{"compound": "MnPSe3", "space_group": "R-3", "system": "P = 2 GPa", "method": "LDA", "maximum site-projected spin moment [μ_B]": 3.967, "lab value": "MnPSe3 (R-3) at ambient pressure: ordered moment 3.6 μB (for Mn, 1.5 K, neutron powder diffraction)"}
{"compound": "Cr3NiO6", "space_group": "R3", "method": "LDA", "remark": "not the ground state", "maximum site-projected spin moment [μ_B]": 2.624}
{"compound": "Li2NiW2O8", "space_group": "P-1", "system": "biaxial ε∥ = +1%, (010) plane", "method": "LDA+U", "maximum site-projected spin moment [μ_B]": 1.734, "lab value": "unstrained Li2NiW2O8 (triclinic, P-1): ordered moment 1.8 μB (for Ni, 1.5 K, neutron powder diffraction)"}
{"compound": "MnFePdNi5", "space_group": "P4/mmm", "method": "GGA-PBEsol", "maximum site-projected spin moment [μ_B]": 3.402}
{"compound": "calcite-type MnCO3", "system": "biaxial ε∥ = +2%, (10-10) plane", "method": "GGA-PBEsol", "maximum site-projected spin moment [μ_B]": 4.465, "strain energy [meV per atom]": 3.744, "mean in-plane stress σ∥ (positive = tensile) [GPa]": 3.142, "lab value": "unstrained MnCO3 (calcite, R-3c): ordered moment 5 μB (for Mn)"}
{"compound": "Mn2PI", "space_group": "P-6m2", "method": "HSEsol", "remark": "not the ground state", "maximum site-projected spin moment [μ_B]": 4.384}
{"compound": "CaMnTe2", "space_group": "C2/m", "system": "-0.75% uniaxial strain along [010]", "method": "revPBE", "maximum site-projected spin moment [μ_B]": 4.542}
{"compound": "La2VO5", "space_group": "I4/m", "method": "PBE+U", "maximum site-projected spin moment [μ_B]": 0.360}
{"compound": "ZrReFe", "space_group": "Amm2", "method": "GGA-PBE", "maximum site-projected spin moment [μ_B]": 1.940}
{"compound": "RbCrAsO4", "space_group": "P-1", "method": "PBE+U", "maximum site-projected spin moment [μ_B]": 3.750}
{"compound": "RbK2FeF5", "space_group": "P4/mbm", "method": "r²SCAN", "maximum site-projected spin moment [μ_B]": 3.690}
{"compound": "double perovskite Ca2NiOsO6", "method": "r²SCAN", "maximum site-projected spin moment [μ_B]": 1.610}
{"compound": "Eu2Zn11Ga6", "space_group": "R-3m", "method": "PBE+U", "maximum site-projected spin moment [μ_B]": 6.720}
{"compound": "NaFeSn2O6", "space_group": "C2/c", "system": "ferromagnetically ordered", "method": "PW91+U", "maximum site-projected spin moment [μ_B]": 4.090}
{"compound": "rutile-type CoF2", "system": "biaxial ε∥ = -1.5%, (001) plane", "method": "GGA-PBEsol", "maximum site-projected spin moment [μ_B]": 2.558, "strain energy [meV per atom]": 2.990, "mean in-plane stress σ∥ (positive = tensile) [GPa]": -2.338, "lab value": "unstrained CoF2 (P42/mnm): ordered moment 2.57 μB (for Co, at a low temperature)"}
{"compound": "Cs2CoS2", "space_group": "Ibam", "method": "GGA-PBEsol", "remark": "doubtful", "maximum site-projected spin moment [μ_B]": 2.156}
{"compound": "Li2Cr3SeO8", "space_group": "R-3m", "method": "revTPSS", "maximum site-projected spin moment [μ_B]": 2.668}
{"compound": "Mg8Ni3In", "space_group": "P-3c1", "method": "GGA-PBE", "maximum site-projected spin moment [μ_B]": 0.000}
{"compound": "BaMoP2O8", "space_group": "C2/m", "system": "+2% uniaxial strain parallel to [001]", "method": "GGA-PBEsol", "maximum site-projected spin moment [μ_B]": 1.669, "strain energy [meV per atom]": 1.212, "uniaxial stress (tension positive) [GPa]": 1.597, "lab value": "BaMoP2O8 (C2/m): ordered moment 1.42 μB (for Mo, with a calculated covalent form factor, at 1.5 K, by neutron diffraction, on a powder)"}
{"compound": "CoCaCr4O8", "space_group": "F-43m", "method": "LDA+U", "remark": "not the ground state", "maximum site-projected spin moment [μ_B]": 2.952}
{"compound": "Ba2LaRuO6", "space_group": "C2/m", "system": "P = 5 GPa", "method": "GGA-PBE", "maximum site-projected spin moment [μ_B]": 1.982, "relative enthalpy ΔH vs. the R-3 polymorph [meV per atom]": -0.060, "lab value": "Ba2LaRuO6 (C2/m) at ambient pressure: ordered moment 1.96 μB (for Ru, give or take 0.1, by neutron diffraction)"}
{"compound": "cubic double perovskite Ba2CaOsO6", "system": "P = 3 GPa", "method": "GGA-PBEsol", "remark": "doubtful", "maximum site-projected spin moment [μ_B]": 0.640}
{"compound": "H4CoO2Cl2", "space_group": "C2/m", "method": "rSCAN", "maximum site-projected spin moment [μ_B]": 2.590, "lab value": "ordered moment 3.3 μB (for Co)"}
{"compound": "V2SnSiO8", "space_group": "Imm2", "method": "GGA-PBEsol", "maximum site-projected spin moment [μ_B]": 1.099}
{"compound": "Sr2HfMnO6", "space_group": "P4/mmm", "system": "-1% uniaxial strain along [001]", "method": "GGA-PBEsol", "remark": "not the ground state", "maximum site-projected spin moment [μ_B]": 2.780}
{"compound": "Na4CoO3", "space_group": "Cc", "method": "r²SCAN", "maximum site-projected spin moment [μ_B]": 2.520}
{"compound": "CdCl2-type NiI2", "method": "r²SCAN", "remark": "not the ground state", "maximum site-projected spin moment [μ_B]": 1.424, "lab value": "ordered moment 1.6 μB (for Ni, at 4.2 K)"}
{"compound": "FeReO4", "space_group": "C2/m", "method": "PBE+U", "maximum site-projected spin moment [μ_B]": 4.190}
{"compound": "VCl3", "space_group": "R-3", "method": "LDA", "remark": "not the ground state", "maximum site-projected spin moment [μ_B]": 1.702}
{"compound": "Ba3HgCrO6", "space_group": "C2/c", "method": "r²SCAN", "maximum site-projected spin moment [μ_B]": 2.080}
{"compound": "MnCoZn12", "space_group": "Cmmm", "method": "GGA-PBE", "maximum site-projected spin moment [μ_B]": 2.960}
{"compound": "MnS", "space_group": "I-4m2", "system": "biaxial ε∥ = -2%, (001) plane", "method": "r2SCAN+rVV10", "maximum site-projected spin moment [μ_B]": 4.226, "lab value": "unstrained MnS (α, Fm-3m): ordered moment 5 μB (for Mn, low temperature, neutron diffraction)"}